DFT results

Crystal, Symmetry, Functional, Formation enthalpy [eV/atom], experimental value
Na3 O12 W4, "Im-3, No. 204", DFT-r2SCAN, -2.33, -
ErOCl, P63mc, r²SCAN+rVV10, -3.57, "ErOCl (R-3m): formation enthalpy = -1003 kJ/mol (powder, 298 K, oxide melt drop solution calorimetry)"
As1 Br6 Cs2 Tl1, "R-3, No. 148", r²SCAN+rVV10, -1.23, -
Ba1 O6 Pb1 Ti2, "Amm2, No. 38", DFT-r2SCAN, -2.97, -
F1 Hg1 O2 Se1, "P2_1/c, No. 14", r²SCAN+rVV10, -0.98, -
Ba(OH)F, Imm2, r²SCAN+rVV10, -2.77, -
YAlC, Cmcm, DFT-r2SCAN, -0.33, -
Ba2 Ca1 Ga1, "Cmcm, No. 63", DFT-PBE, -0.19, -
Fe3 Mn2 Th1, "P6mm, No. 183", DFT-r2SCAN, 0.06, -
Al2 Hg1 Te4, "I-42m, No. 121", r²SCAN+rVV10, -0.44, -
Al1 Ca1 Ga1, "P-6m2, No. 187", DFT-PBEsol, -0.40, -
In2 Li1 Ti1, "Cmmm, No. 65", DFT-r2SCAN, -0.31, -
Cu1 Hf1 Se3 Tl1, "Cmcm, No. 63", r²SCAN+rVV10, -0.99, -
Sb3 Ti1 Zr2, "R-3m, No. 166", r²SCAN+rVV10, -0.72, -
As2 K1 Zn2, "I4/mmm, No. 139", rev-vdW-DF2, -0.34, -
Au2 In1 Li4 Sn1, "I-42d, No. 122", DFT-r2SCAN, -0.54, -
Ca4 Hg5 Mg1, "P4/mmm, No. 123", DFT-r2SCAN, -0.53, -
Fe1 Rh2 Ti1, "Fm-3m, No. 225", DFT-r2SCAN, -0.53, -
As1 Bi1 Ga4 Te4, "P3m1, No. 156", r²SCAN+D4, -0.32, -
B4 Mo2 V1, "Immm, No. 71", DFT-r2SCAN, -0.61, -
Fe1 O2 Tl1, "I-42d, No. 122", DFT-r2SCAN, -1.32, -
In3Ta3O6(BO3)2, P31m, r²SCAN+rVV10, -2.46, -
Dy5 S6, "C2/m, No. 12", DFT-r2SCAN, -2.38, -
K2NbO3(OH), Cm, DFT-r2SCAN, -2.28, -
Cl1 Hg1 I1, "I-4m2, No. 119", HSE06+D3, -0.54, -
H4 In1 Na1, "I4_1/a, No. 88", DFT-r2SCAN, -0.04, -
Ba1 Co1 I1 O6, "P312, No. 149", DFT-r2SCAN, -1.39, -
tetragonal dimolybdenum boride, "I4/mcm, No. 140", DFT-r2SCAN, -0.33, formation enthalpy = -25.5 kcal/mol (298 K)
LuAlC, Cmcm, DFT-r2SCAN, -0.23, -
γ-titanium monohydride, "P4_2/mmc, No. 131", DFT-r2SCAN, -0.42, -
B4 Co4 Gd1, "P4_2/nmc, No. 137", DFT-r2SCAN, -0.40, -
ScRh3B2, P6/mmm, DFT-r2SCAN, -0.71, -